Simulation summary

| Formula | Space group | System | Method | Remark | Result | experimental value |
|---|---|---|---|---|---|---|
| Ce2NAs | #166 | - | PBEsol | without LO-TO splitting | ω_max(Γ) 281 1/cm | - |
| Al8P3As2Sb3 | P3m1 | - | HSEsol | - | calculated maximum gap around the Fermi energy 0.722 eV; calculated HOMO-LUMO gap 0.722 eV | - |
| (010) TiZrO4 surface | #11 | t_film = 3.8 Å | HSEsol | - | calculated E_gap 5.67 eV | bulk TiZrO4 (alloy, Pbcn): band gap 3.65 eV (diffuse reflectance at room temperature) |
| Pt3PdSi4 | Pmc21 | - | PBEsol | - | enthalpy of formation -0.71 eV/atom | - |
| FeCoB2 | Pmc21 | (010) surface, 11.7 Å film | PBEsol | - | surface energy per unit area 3.53 J/m² | - |
| (11-20) AlGa4As5 surface | #160 | t_film = 6.1 Å | PBE | - | mean nearest-neighbour distance 2.475 Å; distance between the top and bottom atomic planes of the slab 4.551 Å; shortest nearest-neighbor distance 2.453 Å | - |
| Cu3InO2 | #166 | - | PBE+U | doubtful | electronic density of states near the Fermi level (within about 0.2 eV) 0.027 states/eV per atom | - |
| In4N3Br3 | #8 | - | MACE-MPA-0 (machine-learned potential) | - | modulus of rigidity (Hill average) 10.84 GPa; Young's modulus (Voigt–Reuss–Hill average) 29.26 GPa; highest zone-center phonon frequency of the computed cell 666.8 1/cm; isotropic Poisson ratio (VRH) 0.350; polycrystalline longitudinal sound velocity 3.092 km/s; transverse acoustic velocity vT in polycrystalline form 1.485 km/s | - |
| B5N3As2 | R3m | - | optB88-vdW | doubtful: it includes the strain energy of another functional's geometry | enthalpy of formation -0.12 eV/atom | - |
| Si2GeN4 | P21/m | (010) surface, 4.5 Å film | PBEsol | doubtful: it includes the strain energy of another functional's geometry | surface energy per unit area 2.68 J/m² | - |
| ThNi2 | Fd-3m | Au substituting for Ni, 1 in 16 | PET-OMat-S (machine-learned potential) | - | ΔE_sub 0.02 eV | - |
| (110) Heusler Ni2MnGe surface | - | t_film = 6.2 Å | LDA | doubtful: it includes the strain energy of another functional's geometry | surface energy per unit area 1.85 J/m² | - |
| W3MoS6Se2 | Cm | - | PBE+D3(BJ) | - | me* 0.56 m_e | - |
| NaAsF6 | - | (001)-oriented film, ≈8-Å-thick layer, indices in the ordered crystal's lattice basis | PBEsol | - | calculated direct band gap 5.282 eV | - |
| PbMgCa2Ge2 | #115 | - | r2SCAN | - | electronic density of states near the Fermi level (within about 0.4 eV) 0.376 states/eV per atom; mixing enthalpy with respect to F-43m CaMgGe and F-43m CaPbGe 26.30 meV/atom | - |
| Co2Ni3Al5 | Cmmm | - | PBEsol | - | a-axis lattice constant 4.041 Å; b lattice parameter 20.23 Å; c-axis lattice parameter 2.823 Å | - |